Calculated properties

The (110) surface of rocksalt SrTe (Fm-3m) (d_slab = 7.0 Å) was studied in PBE, where its EA equals 2.76 eV. As measured, SrTe (Fm-3m) has an electron affinity of 2.4 eV (temperature dependence of conductivity and thermionic emission). A 2D sheet of S1 Se2 Te1 Zr2 was studied in r2SCAN+rVV10, where its EA equals 5.02 eV. Within PBEsol, the (001) surface of alpha-cristobalite SiO2 (P43212) (5.3 Å film) is found to have an EA of 4.63 eV. Measurements on SiO2 (amorphous) find an electron affinity of 0.9 eV (300 K, approximate). The (010) surface of monoclinic Ga2S3 (Cc) (6.4 Å film) was studied in HSE06@PBE, where its EA equals 3.67 eV. The (001) surface of periclase (MgO) (d_slab = 12.6 Å) was studied in LDA, where its EA equals 1.26 eV. Experimentally, MgO (Fm-3m) has an electron affinity of 1.2 eV. Within PBEsol, a 2D sheet of Pt2 S5 Se3 Sn2 (remark: doubtful) is found to have an EA of 4.83 eV. The (110) surface of ordered In0.5Al0.5N (I-42d) (d_slab = 5.0 Å) was studied in HSE06, where its EA equals 3.95 eV. The (11-20) surface of InGaZnO4 (R3m) (8.4 Å film) was studied in PBE, where its EA equals 4.76 eV. Within LDA, the (111) surface of cubic Rb2PtI6 (d_slab = 12.9 Å) is found to have an EA of 5.06 eV. Within PBEsol+D3(BJ), a 2D sheet of ordered In0.5Ga0.5Se (P-3m1) (1-layer slab) (remark: doubtful) is found to have an EA of 4.20 eV. Within PBEsol, a (110) film of TiO2 (about 12 Å thick) is found to have an EA of 4.54 eV. The (11-20) surface of Al1 Ga1 In1 N3 (P3m1) (d_slab = 4.9 Å) was studied in PBE, where its EA equals 4.36 eV.